Crystal & Space group & System & experimental value & Functional & Remark & Average volume per atom [Å3/atom] \\
\hline
Mg2Zn2S3Te & Pmm2 & - & - & PET-MAD-S 1.6+D3(BJ) (machine-learned potential) & - & 22.9 \\
Mg1 Nb3 & Pm$\bar{3}$n, no. 223 & - & - & PET-MAD-S 1.6 (machine-learned potential) & - & 18.6 \\
ordered Sn$_{0.125}$Ge$_{0.125}$Si$_{0.75}$ & P3m1, no. 156 & superlattice, 2/2 stacking & - & GGA-PBE & - & 22.5 \\
Pd1 Rh1 & Pmmn, no. 59 & superlattice, 2/2 stacking & - & GGA-PBE & - & 14.7 \\
ordered NbMo$_{1.5}$W$_{1.5}$ & R$\bar{3}$m, no. 166 & superlattice, 2/2 stacking & - & GGA-PBEsol & - & 15.9 \\
ordered Cd$_{0.25}$Mg$_{0.75}$Se$_{0.5}$S$_{0.5}$ & Cm, no. 8 & superlattice, 1/1 stacking & - & PET-MAD-S 1.6+D3(BJ) (machine-learned potential) & - & 24.7 \\
As4 Bi1 Ga6 Sb1 & P$\bar{4}$m2, no. 115 & superlattice, 1/1 stacking & - & GGA-PBE & - & 26.3 \\
S2 W1 & P6$_{3}$/mmc, no. 194 & - & volume = 17.68 Å³/atom (diffraction) & PET-OMat-S+D3(BJ) (machine-learned potential) & - & 17.6 \\
Au2 Pd1 Pt1 & P$\bar{6}$m2, no. 187 & superlattice, 1/1 stacking & - & EAM (force field) & - & 16.0 \\
Ge1 Ni1 Pd1 Si1 & P2$_{1}$, no. 4 & superlattice, 2/2 stacking & - & GGA-PBE & - & 14.5 \\
ordered Hf$_{0.25}$Zr$_{0.25}$Ti$_{0.5}$Ge & Pmm2, no. 25 & superlattice, 2/2 stacking & - & LDA & - & 16.7 \\
Ge1 Pb1 Si2 Ti4 & Pmmm, no. 47 & superlattice, 2/2 stacking & - & LDA & doubtful: the cells may differ in a second way, such as a distortion that only some of them made, so their differences needn't come from the stated change & 16.0 \\
Al1 Ga1 N6 Sc4 & Pmmn, no. 59 & superlattice, 2/2 stacking & - & GGA-PBE & - & 10.8 \\
O4 Ta1 Y1 & P2$_{1}$, no. 4 & - & O4 Ta1 Y1 (P2/c): volume = 12.21 Å³/atom (diffraction) & MACE-MPA-0 (machine-learned potential) & - & 12.3 \\
Cd1 O4 S1 & Cmcm, no. 63 & - & Cd1 O4 S1 (Pmn21): volume = 12.12 Å³/atom (diffraction) & GGA-PBE & - & 13.9 \\
BaSrO4 & P4/mmm & 1 + 1 superlattice & - & GGA-PBEsol & - & 15.1 \\